Computed values

formula  space group  system  functional  remark  result  lab value
monoclinic TaSi3C4  Pm  under an applied pressure of 3 GPa  rev-vdW-DF2  -  cell volume per atom 11.8 Å³ per atom  -
monoclinic Ta3NbS10  Cm  -  PBEsol  -  formation energy per atom -0.65 eV/atom  -
HfWTi2O8  C222  +1% biaxial strain in the (001) plane  PBEsol  -  cell volume per atom 12.4 Å³ per atom  -
trigonal TiZrS4  P3m1  uniaxial strain ε = +1.5% along [11-20]  HSE06  -  calculated smallest valence-to-conduction band gap at the same k-point 1.093 eV  -
epsilon-FeSi  P213  at 4 GPa  r2SCAN  -  cell volume per atom 10.6 Å³ per atom  -
Hf3GeO8  Pmm2  at 12 GPa  PBEsol  -  distance from Ge to its farthest first-shell neighbor 1.920 Å; relative volume variation -5.697 %  -
monoclinic W2SnMoSe4Te4  Cm  +2% (100) biaxial strain, out-of-plane dimension fixed  rev-vdW-DF2  -  mean nearest-neighbour distance 2.666 Å; minimum first-shell distance around Mo 2.591 Å; distance from Mo to its farthest first-shell neighbor 3.060 Å  -
orthorhombic Hf3ZrO8  Amm2  uniaxial strain ε = +3% along [001]  GW (G0W0 from PBE)  -  calculated band gap Eg 6.08 eV  -
SiGe5N8  Pm  -  LAK  -  calculated band gap Eg 3.37 eV  -
GaAl2BN4  P3m1  at 12 GPa  PBE  -  calculated band gap Eg 3.84 eV  -
KPdIn  F-43m  at 1.5 GPa  LDA  -  N(E) within ~0.2 eV of EF 0.488 states/eV per atom; average vF 5.476 10⁵ m/s  -
rhombohedral Na2Pb6BiSbO12  R-3  -  SevenNet-l3i5 (machine-learned potential)  -  wavenumber of the lowest-lying optical phonon at the Brillouin zone centre (negative if imaginary) 30.84 1/cm  -
rhombohedral Al4C3  -  +3% (0001) biaxial strain, out-of-plane dimension fixed  WC  -  calculated band gap Eg 1.24 eV  unstrained Al4C3 (R-3m): band gap = 2.3 eV (single crystal, optical absorption)
orthorhombic MgGePb2N4  Aem2  -  r2SCAN  -  N(E) within ~0.4 eV of EF 0.246 states/eV per atom  -
rhombohedral Ga3AlO6  R3  (0001) biaxial strain, ε = -1%  GFN1-xTB (tight binding)  -  cell volume per atom 10.2 Å³ per atom  -
CrMoN2  Cm  -  LDA  doubtful: it includes the strain energy of another functional's geometry  formation energy per atom -0.88 eV/atom  -
trigonal GePb2C2Sn  P3m1  -  rev-vdW-DF2  -  formation energy per atom 1.04 eV/atom  -
FePS3  C2/m  +1.2% biaxial strain in the (001) plane  optB88-vdW  not the ground state  cell volume per atom 20.0 Å³ per atom  unstrained FePS3 (C2/m): volume = 19.57 Å³/atom (diffraction)
hexagonal HgInO2  P6_3/mmc  -  r2SCAN  -  N(E) within ~0.2 eV of EF 0.351 states/eV per atom  -
trigonal HfTiN2  P3m1  -  MACE-MPA-0 (machine-learned potential)  -  wavenumber of the lowest-lying optical phonon at the Brillouin zone centre (negative if imaginary) 66.34 1/cm  -
Mg2ZnCdO4  P-4m2  +1% uniaxial strain along [110]  PBEsol  doubtful  hole effective mass (harmonic mean over directions) 0.691 mₑ  -
monoclinic Hg3Zn5S8  Pm  uniaxial strain ε = +1% along [010]  PBE  -  calculated band gap Eg 1.15 eV  -
orthorhombic YGaAlN3  Imm2  with the lattice vectors of ScGaAlN3  RPBE  -  calculated smallest valence-to-conduction band gap at the same k-point 1.809 eV  -
InGaPAs  R3m  -1% biaxial strain in the (0001) plane  GFN1-xTB (tight binding)  -  wavenumber of the lowest-lying optical phonon at the Brillouin zone centre (negative if imaginary) 33.45 1/cm  -
tetragonal Sr2ZrTiO6  P4/mmm  -  SCAN  doubtful: it includes the strain energy of another functional's geometry  formation energy per atom -3.56 eV/atom  -
monoclinic W2MoGeSi5  Cm  (100) biaxial strain, ε = +1%  PBEsol  -  N(E) within ~0.2 eV of EF 0.106 states/eV per atom; strain energy 4.416 meV per atom; average in-plane stress (tensile positive) 5.227 GPa  -
monoclinic WHf3O8  P2/m  -  PBEsol  -  formation energy per atom -3.10 eV/atom  -
monoclinic Hf2Zr3O10  C2/m  applied [001]–[010] shear of +4.5%  r2SCAN  -  mean nearest-neighbour distance 2.165 Å; minimum first-shell distance around Zr 2.172 Å; distance from Zr to its farthest first-shell neighbor 2.237 Å  -
BaAlGaO3F2  P-62c  -  PBE+D4  -  hole effective mass (harmonic mean over directions) 1.936 mₑ  -
CaPbZrTiO6  Pm  -  PBEsol  -  cell volume per atom 13.3 Å³ per atom  -
tetragonal Ba3Sc2O6  I4/mmm  with the lattice vectors of Ba3In2O6  PBEsol  -  hole effective mass (harmonic mean over directions) 1.367 mₑ  -
δ-TiN  -  (001) biaxial strain, ε = +1.5%  GFN1-xTB (tight binding)  -  cell volume per atom 9.3 Å³ per atom  unstrained TiN (Fm-3m): volume = 9.51 Å³/atom (diffraction)